First-principles data

Calculations on orthorhombic Ba3O5Zn2 [Immm] with CHGNet 0.3.0 (machine-learned potential) yield an average volume per atom of 17.4 Å³ per atom.
With LDA, we obtain for cubic LiRhSbY [F-43m] an average volume per atom of 17.2 Å³ per atom.
Calculations on fcc Ca with LDA yield an average volume per atom of 38.0 Å³ per atom. Experimentally, it has a volume of 43.63 Å³/atom (299 K, diffraction).
Calculations on monoclinic IrW7 [C2/m] with PBEsol yield an average volume per atom of 15.5 Å³ per atom.
Calculations on orthorhombic ordered Ga1.5Al0.5PN [Cmm2] with LDA yield an average volume per atom of 15.2 Å³ per atom.
With HSEsol, we obtain for monoclinic Hf2Ir6Pt3Zr [C2/m] an average volume per atom of 15.1 Å³ per atom.
With PET-OMAD-S (machine-learned potential), we obtain for orthorhombic As4Ca3Pd [Immm] an average volume per atom of 23.6 Å³ per atom.
With PBEsol, we obtain for cubic RuTaW2 [F-43m] an average volume per atom of 15.6 Å³ per atom.
Calculations on monoclinic Cl4CsOV [C2] with PBEsol yield an average volume per atom of 27.2 Å³ per atom.
With r2SCAN, we obtain for cubic AlCu [Pm-3m] (+2.4% biaxial strain in the (001) plane) an average volume per atom of 12.9 Å³ per atom. As measured, unstrained AlCu (C2/m) has a volume of 14.03 Å³/atom (diffraction).
With r2SCAN+rVV10, we obtain for tetragonal Co2ReTi3 [P4/mmm] an average volume per atom of 13.6 Å³ per atom.
With vdW-DF2, we obtain for tetragonal Ca3N2OZn [P4/mmm] an average volume per atom of 16.3 Å³ per atom.
Calculations on orthorhombic AuBr3Rb4 [Cmmm] with r2SCAN yield an average volume per atom of 41.7 Å³ per atom.
With PET-OMAD-S (machine-learned potential), we obtain for triclinic AlGa4InP4Sb2 [P1] an average volume per atom of 23.5 Å³ per atom.
Calculations on tetragonal ordered In0.8Al0.2P0.8As0.2 [I-4m2] with HSE06 yield an average volume per atom of 25.1 Å³ per atom.
Calculations on rhombohedral Li4P2Sr [R-3m] with r2SCAN+D3(BJ) yield an average volume per atom of 17.3 Å³ per atom.
Calculations on tetragonal AgAsCaS4 [I-4] with MACE-MPA-0 (machine-learned potential) yield an average volume per atom of 26.2 Å³ per atom.
With HSE06, we obtain for alpha-Ti [P6_3/mmc] (-2% uniaxial strain along [0001]) an average volume per atom of 17.0 Å³ per atom. Measurements on unstrained Ti (P63/mmc) find a volume of 17.66 Å³/atom (diffraction).
Calculations on monoclinic CaClO [C2/m] with BEEF-vdW yield an average volume per atom of 21.1 Å³ per atom.
With AM05, we obtain for cubic MoVZr2 [Fm-3m] (remark: not the ground state) an average volume per atom of 18.1 Å³ per atom.
Calculations on β-BMo (-0.5% biaxial strain in the (010) plane) with HSE06 yield an average volume per atom of 10.1 Å³ per atom. Experimentally, unstrained BMo (I41/amd) has a volume of 10.23 Å³/atom (diffraction).
Calculations on rhombohedral ordered In0.5Al0.5P0.75As0.25 [R3m] (+3% biaxial strain in the (0001) plane) with GFN1-xTB (tight binding) yield an average volume per atom of 25.0 Å³ per atom.
With LDA, we obtain for tetragonal MoTaWZr [P4mm] an average volume per atom of 16.8 Å³ per atom.
Calculations on orthorhombic ordered Rb0.5K0.5AuS [Amm2] with PBEsol yield an average volume per atom of 28.2 Å³ per atom.
Calculations on tetragonal GaRh2Ta [P4/mmm] with r2SCAN yield an average volume per atom of 14.5 Å³ per atom.
With r2SCAN, we obtain for rhombohedral As2BeCs2Rb2 [R-3m] an average volume per atom of 41.2 Å³ per atom.
Calculations on hexagonal C6N6O3 [P6_3/m] (at 2 GPa) with r2SCAN+D3(BJ) yield an average volume per atom of 11.6 Å³ per atom.
Calculations on orthorhombic GeHfO4 [C222_1] with PBEsol yield an average volume per atom of 25.2 Å³ per atom. As measured, GeHfO4 (I41/a) has a volume of 10.34 Å³/atom (diffraction).
Calculations on CaCdF4 [Pmmn] (2 + 2 superlattice) with r2SCAN yield an average volume per atom of 13.2 Å³ per atom.
With HSE06, we obtain for trigonal Be2HgS2Te [P3m1] an average volume per atom of 20.6 Å³ per atom.
Calculations on C49 Si2Zr with HISS yield an average volume per atom of 16.4 Å³ per atom. Experimentally, it has a volume of 16.79 Å³/atom (diffraction).
Calculations on tetragonal CaGeNi4P2 [P4/mmm] with AM05 yield an average volume per atom of 13.5 Å³ per atom.